DFT results

## AsIn₂P [P4̄m2]
hybrid DFT (HSE06) results
theoretical smallest direct gap: 0.932 eV

## Ga₂SeTe, isolated sheet
DFT-PBEsol results
theoretical smallest direct gap: 1.262 eV

## In4SeS3 [P1]
r2SCAN+D4 results
theoretical smallest direct gap: 1.921 eV

## Na2YAuCl6 [Fm-3m]
DFT-PBE results
theoretical smallest direct gap: 2.368 eV

## KBiF6 [P42/mcm], at 4 GPa
WC results
theoretical smallest direct gap: 2.294 eV

## SD-Li₂NO₂P, biaxially strained by +3% in the (010) plane
DFT-PBEsol results
theoretical smallest direct gap: 5.448 eV

## In2SeS [R3m]
vdW-DF-cx results
theoretical smallest direct gap: 0.558 eV

## CaMgAsI [Pmm2], +1% biaxial strain in the (001) plane
mBJ results
theoretical smallest direct gap: 2.334 eV

## Cs2Ge2Cl3Br3 [P-4m2]
HSE06@PBE results
theoretical smallest direct gap: 0.976 eV

## HgPS₂Se, isolated sheet, at the lattice parameters of HgSbSeS₂
LAK results
theoretical smallest direct gap: 2.265 eV

## O₂SnZn [P4mm], pressure: 4 GPa
HSE06@PBE results
theoretical smallest direct gap: 1.559 eV

## AlSb [F-43m]
PBE0 results
theoretical smallest direct gap: 2.754 eV
experiment: smallest direct gap = 2.22 eV (zincblende, 298 K, electroreflectance)

## BaO₆PbSn₂ [P4/mmm], biaxially strained by +0.8% in the (001) plane
HSE06@PBE results
theoretical smallest direct gap: 2.947 eV

## Hf2ZrSe6 [P-3m1]
optB88-vdW results
theoretical smallest direct gap: 1.036 eV

## MgO₂Zn [R3̄m], -3% uniaxial strain parallel to [0001]
revPBE results
theoretical smallest direct gap: 3.219 eV
experiment: MgO2Zn (alloy, P63mc): band gap = 4.5 eV (film)

## NaLaHf2O6 [I-42m]
HSE06@PBE results
theoretical smallest direct gap: 6.026 eV

## BiSbTe3 [C2]
hybrid DFT (HSE06) results
theoretical smallest direct gap: 0.923 eV

## SSe₄Sn₈Te₃ [Pm]
hybrid DFT (HSE06) results
theoretical smallest direct gap: 1.108 eV

## 3R-MoSSe [R3m]
GW (G₀W₀@PBE) results
theoretical smallest direct gap: 2.114 eV

## Hf₂KLaS₆ [P4/mmm]
hybrid DFT (HSE06) results
theoretical smallest direct gap: 1.559 eV

## LiBeP [P4/nmm], +1% biaxial strain in the (001) plane
GW (G₀W₀@LDA) results
theoretical smallest direct gap: 2.450 eV

## AlGa₂N₃ [Imm2], biaxially strained by +1.5% in the (001) plane
rev-vdW-DF2 results
theoretical smallest direct gap: 2.285 eV
experiment: AlGa2N3 (alloy, P63mc): band gap = 4.09 eV (film, photoluminescence peak)

## N₂NbTa [Pc]
DFT-PBEsol results
theoretical smallest direct gap: 0.918 eV

## hexagonal Cl₃CsMg [P6₃/mmc], -4.5% equibiaxial strain in (0001), other strain components zero
revTPSS results
theoretical smallest direct gap: 5.809 eV
experiment: unstrained Cl3CsMg (P63/mmc): band gap = 8.5 eV